DFT results

Compound & Symmetry & System & Method & Remark & Result & expt. \\
\hline
HgZn3S4 & P3m1 & +2% biaxial strain in the (0001) plane & evGW0@r2SCAN & - & calculated lowest direct bandgap 2.060 eV & - \\
Cr$_{2}$Ru & #164 & - & MACE-MPA-0 (machine-learned potential) & - & elastic tensor component C$_{44}$ 77.85 GPa; VRH Poisson's ratio 0.314; isotropic aggregate V$_{P}$ 5.945 km/s; isotropic aggregate V$_{S}$ 3.099 km/s; Debye temperature derived from elastic moduli 441.9 K & - \\
Hf$_{3}$Si$_{4}$Ta$_{4}$Ti & #38 & -3% uniaxial deformation along [010], cell otherwise fixed & LDA & - & electronic DOS in a window of about ±0.4 eV centered on the Fermi energy 0.495 states/eV per atom & - \\
Se$_{8}$Sn$_{3}$V & #10 & - & r2SCAN+rVV10 & - & cell volume per atom 24.9 Å3/atom & - \\
AsSbSc$_{2}$ & #123 & - & LDA & - & calculated VBM–CBM gap 0.00 eV & - \\
CoCs$_{2}$FSSe & #8 & - & HSE06 & - & calculated lowest direct bandgap 2.042 eV & - \\
BaPtSr & #129 & - & PET-MAD-S 1.6 (machine-learned potential) & - & elastic tensor component C$_{44}$ 3.40 GPa; VRH Poisson's ratio 0.397; isotropic aggregate V$_{P}$ 2.457 km/s; isotropic aggregate V$_{S}$ 1.014 km/s; Debye temperature derived from elastic moduli 105.8 K & - \\
Hg$_{2}$SiTe$_{4}$ & #1 & - & PET-MAD-S 1.6 (machine-learned potential) & - & bulk modulus 19 GPa & - \\
UCu2Si2 & I4/mmm & - & PBEsol & - & bulk modulus 145 GPa & - \\
Fe2CoPt & P-6m2 & - & MACE-MPA-0 (machine-learned potential) & - & elastic tensor component C$_{44}$ 30.46 GPa; VRH Poisson's ratio 0.372; isotropic aggregate V$_{P}$ 4.447 km/s; isotropic aggregate V$_{S}$ 2.009 km/s; Debye temperature derived from elastic moduli 286.4 K & - \\
Ti3Ga & I4/mmm & +2% biaxial strain in the (001) plane & PET-OMat-S (machine-learned potential) & - & cell volume per atom 16.7 Å3/atom & unstrained Ti3Ga (P63/mmc): volume = 16.54 Å³/atom (diffraction) \\
Ag$_{3}$Cu$_{4}$Pt & #25 & biaxially strained by +1.5% in the (100) plane, cell otherwise fixed & r2SCAN & - & mean distance to the closest neighbouring atom 2.646 Å; min. Pt–1NN distance 2.622 Å; longest Pt bond length in the first coordination shell 2.886 Å & - \\
C6H14Fe2N4O4Te2 & P-1 & - & HISS & doubtful & conduction-band effective mass 6.34 m₀ & - \\
BiCrO$_{3}$ & #221 & cell parameters taken from TiBiO$_{3}$ & r2SCAN+rVV10 & - & magnetization M 0.60 μB per atom & unstrained BiCrO3 (C2/c): saturation moment per atom = 0.01 μB (in a saturating field, approximate weak net moment of antiferromagnet, below 120 K) \\
CH4N2O & Pnma & at 6 GPa & LDA & - & cell volume per atom 6.2 Å3/atom & - \\
CoMnNi$_{6}$ & #25 & -0.75% uniaxial deformation along [001] & SevenNet-l3i5 (machine-learned potential) & - & strain energy per atom 0.449 meV/atom; uniaxial stress (+ tensile, − compressive) -1.763 GPa & - \\